First-principles data

compound  space group  case  theory  calculated electronic band gap [eV]  lab value
InGa3P4 (indium gallium phosphide)  Pm, No. 6  -  revPBE0  2.6  -
Hf2Nb2N3  I4/mmm  -  optB86b-vdW  0.0  -
B2PAs  P-4m2, No. 115  under 8 GPa pressure  PBEsol  0.9  -
MoHfSe2Te2  P-3m1, No. 164  -  r2SCAN+rVV10  0.0  -
AgPS  Pnma, No. 62  -  SCAN+rVV10  0.4  -
KRbGeAs2  Ima2  -  HSE06  1.6  -
Rb3KSe2 (rubidium potassium selenide)  P-4m2, No. 115  -  PBEsol  1.8  -
Al6WO12  R-3  at 6 GPa  DSH  5.9  -
AlBP2  P-4m2, No. 115  under 8 GPa pressure  GLLB-SC  1.0  -
InGaS3 (indium gallium sulfide)  Cmc21, No. 36  +1.5% (010) biaxial strain, out-of-plane dimension fixed  HSE06+D3  2.7  unstrained InGaS3 (P61): band gap = 2.73 eV (imaging spectroscopic ellipsometry)
CdLi2SiSe4  I-4, No. 82  under uniaxial strain of -2.4% in the [100] direction  HSE06  3.4  -
intermetallic La2Ag3NiAl2  P3m1, No. 156  -  LDA  0.0  -
Ba2MgCaSe4 (barium magnesium calcium selenide)  P2/m, No. 10  -  M06-SX  2.8  -
Cs2KAlCl6  Fm-3m  -  r2SCAN0  7.4  -
W2NbIr  Ama2  -  PBEsol  0.0  -
intermetallic Ca2PdAu  Fm-3m, No. 225  under biaxial strain of +1% in the (110) plane  HSE06  0.0  -